When Ca2 O8 W3 (#8) is calculated with r²SCAN and r²SCAN+U (remark: signs depend on the cell's orientation), the Pockels coefficient (r21) is 0.79 pm/V, the Pockels coefficient (r13) is -0.71 pm/V and the Pockels coefficient (r23) is -0.13 pm/V.
In the lab, MgSO4 (Pnma) shows a highest zone-centre phonon of 1256 cm⁻¹ (powder, Raman spectroscopy). We ran r2SCAN on MgSO4 (Cmcm) (remark: without LO-TO splitting) and found that its highest zone-center phonon is 1276 cm⁻¹.
When InB5O8(OH)2 (C2) is calculated with r2SCAN, the largest longitudinal e is 1.19 C/m², the largest longitudinal d is 2.8 pC/N, the largest shear d is 2.8 pC/N, the size of hydrostatic d is 3.3 pC/N, the largest longitudinal g is 28.7 mV m/N and the largest thickness coupling k2 is 3.5 %.
We ran HSE06 on p-type transport in Ho1 O3 Sc1 (#62) and found that its highest power factor over relaxation time (with a coefficient of at least 100 microvolt per K, 300 K) is 8.1 ×10¹⁰ W/(m K² s).
When Mo1 S4 Se2 W2 (#187) is calculated with r2SCAN (remark: signs depend on the cell's orientation), the second-harmonic coefficient (d22) is -20.4 pm/V.
We ran r2SCAN on Li4 O4 Ti1 (#63) and found that its vibrational free energy (50 K) is 78 meV/atom, its vibrational free energy (100 K) is 78 meV/atom, its vibrational free energy (200 K) is 73 meV/atom, its vibrational free energy (298 K) is 61 meV/atom, its vibrational free energy (600 K) is -7 meV/atom and its vibrational free energy (1000 K) is -153 meV/atom.
When Cr1 Nb1 S5 (#11) (at 600 K) is calculated with r²SCAN+rVV10, the cubic forces at classical thermal displacements percent of harmonic is 24, the four phonon percent of heat carrying phonons scattering is 8 and the tunnelling percent of conductivity is 6.
We ran r2SCAN on Mg3 P3 Y1 (#194) (remark: has imaginary modes; without LO-TO splitting) and found that its highest zone-center phonon is 444 cm⁻¹.
We ran r²SCAN with spin–orbit coupling on Mg2 Sb2 Yb1 (#164) (remark: The undoped crystal's own electrons and holes change the coefficient by 10 μV/K or more up to 10²¹ per cm³ at 300 K, up to 10²¹ at 600 K and up to 10²¹ at 900 K, and the second set's often at heavier doping and lower temperature too. Those values, of which some even have their sign reversed, hang on the overlap, and on giving electrons and holes the same relaxation time. r2SCAN can close a real gap. HSE06 gives these bands a gap of 0.65 eV; The holes are so heavy that they may hop rather than move in bands, which the calculation assumes) and found that its undoped conductivity over relaxation time (a, 300 K) is 45 ×10¹⁸ per Ω m s, its undoped conductivity over relaxation time (a, 600 K) is 86 ×10¹⁸ per Ω m s, its undoped conductivity over relaxation time (a, 900 K) is 130 ×10¹⁸ per Ω m s, its undoped conductivity over relaxation time (c, 300 K) is 8.3 ×10¹⁸ per Ω m s, its undoped conductivity over relaxation time (c, 600 K) is 14 ×10¹⁸ per Ω m s and its undoped conductivity over relaxation time (c, 900 K) is 18 ×10¹⁸ per Ω m s.
When Bi1 O5 P1 V1 (#2) (at 600 K) is calculated with r²SCAN+U, the median free path (heat carriers) is 27 nm, the median speed (heat carriers) is 2.5 km/s and the median lifetime (heat carriers) is 10 ps.
We ran r2SCAN on Bi1 O6 V1 Zn2 (#2) (at 300 K) and found that its lattice thermal conductivity is 1.8 W/(m K), its isotopically pure lattice thermal conductivity is 1.8 W/(m K), its lattice thermal conductivity in 100 nm grains is 1.4 W/(m K), its lattice thermal diffusivity is 0.71 mm²/s, its isochoric heat capacity is 2.49 MJ/(m³ K) and its heat capacity weighted anharmonic linewidth percent of frequency is 4.0.
We ran r²SCAN+rVV10 and r²SCAN on Be1 C1 N2 (#8) and found that its strongest Raman line is 948 cm-1, its strongest Raman line percent of area is 25, its strongest Raman line efficiency is 97 ×10⁻⁹ per cm per sr, its total Raman efficiency is 390 ×10⁻⁹ per cm per sr and its mean electronic permittivity is 4.09.
When KCr5S8 (C2/m) (at 600 K) is calculated with r2SCAN, the lattice thermal conductivity within one 100 nm grain (a) is 1.1 W/(m K), the lattice thermal conductivity within one 100 nm grain (b) is 3.2 W/(m K) and the lattice thermal conductivity within one 100 nm grain (c) is 0.93 W/(m K).
When HgC4N2H4Cl2 (C2/m) is calculated with r²SCAN+rVV10, the vibrational free energy (50 K) is 169 meV/atom, the vibrational free energy (100 K) is 166 meV/atom, the vibrational free energy (200 K) is 155 meV/atom, the vibrational free energy (298 K) is 140 meV/atom, the vibrational free energy (600 K) is 67 meV/atom and the vibrational free energy (1000 K) is -70 meV/atom.
We ran r²SCAN with spin–orbit coupling on electrons as charge carriers in 2H-MoSe2 (remark: The undoped crystal's own electrons and holes change the coefficient by 10 μV/K or more up to 10¹⁸ per cm³ at 900 K, and the second set's often at heavier doping and lower temperature too. Those values hang on the gap, and on giving electrons and holes the same relaxation time. r2SCAN usually makes a gap too narrow. HSE06 gives these bands a gap of 1.37 eV) and found that its highest power factor over relaxation time (with a coefficient of at least 100 microvolt per K, 300 K) is 23 ×10¹⁰ W/(m K² s).
We ran HSE06 with spin–orbit coupling on Ag1 F5 Pt1 (#15) and found that its undoped conductivity over relaxation time (best conducting, 900 K) is 0.00072 ×10¹⁸ per Ω m s, its undoped conductivity over relaxation time (second, 900 K) is 4.2e-05 ×10¹⁸ per Ω m s and its undoped conductivity over relaxation time (third, 900 K) is 2.5e-05 ×10¹⁸ per Ω m s.
When F1 N1 Zn2 (#33) is calculated with r2SCAN, the spontaneous polarisation is 5.1 μC/cm², the switching barrier upper bound is 10.0 meV/atom, the polar well depth upper bound is 10.0 meV/atom, the ideal switching field upper bound is 29.6 MV/cm and the non-polar reference's energy above the crystal is 10.0 meV/atom.
We ran r2SCAN on Er1 O6 Rh1 Sr3 (#167) and found that its vibrational free energy (50 K) is 54 meV/atom, its vibrational free energy (100 K) is 52 meV/atom, its vibrational free energy (200 K) is 41 meV/atom, its vibrational free energy (298 K) is 21 meV/atom, its vibrational free energy (600 K) is -78 meV/atom and its vibrational free energy (1000 K) is -266 meV/atom.
We ran HSE06 with spin–orbit coupling on holes in β-tridymite SiO2 (P63/mmc) and found that its Seebeck coefficient at 600 K (doping 1e+18 per cm³) is 814 μV/K, its Seebeck coefficient at 600 K (doping 1e+19 per cm³) is 616 μV/K, its Seebeck coefficient at 600 K (doping 1e+20 per cm³) is 417 μV/K and its Seebeck coefficient at 600 K (doping 1e+21 per cm³) is 218 μV/K.
We ran r²SCAN+U on Ni1 O12 Re2 Sr4 (#166) and found that its energy above hull is 0.0 meV/atom, its density is 6.85 g/cm³ and its formation energy with spin-orbit coupling is -2.542 eV/atom.
We ran r²SCAN+U on Fe1 O8 P2 Zn2 (#2) and found that its isochoric specific heat at 298 K is 0.586 J/(g K).
We ran r2SCAN on ordered inverse spinel MgGa2O4 (#91) and found that its strongest Raman line is 562 cm-1, its strongest Raman line percent of area is 20, its strongest Raman line efficiency is 14 ×10⁻⁹ per cm per sr, its total Raman efficiency is 73 ×10⁻⁹ per cm per sr and its mean electronic permittivity is 3.56.
We ran r2SCAN on Mg1 O2 Sr1 (#62) (at 600 K) and found that its frequency below which heat is carried in 100 nm grains (50%) is 102 cm-1 and its frequency below which heat is carried in 100 nm grains (90%) is 403 cm-1.
We ran r²SCAN+U and HSE06 on Co1 Cu1 F6 Sr1 (#5) and found that its elastic constant (C44) is 37.0 GPa, its elastic constant (C55) is 37.0 GPa, its elastic constant (C66) is 13.5 GPa, its elastic constant (C15) is 11.4 GPa, its elastic constant (C25) is -14.6 GPa and its elastic constant (C35) is 3.8 GPa.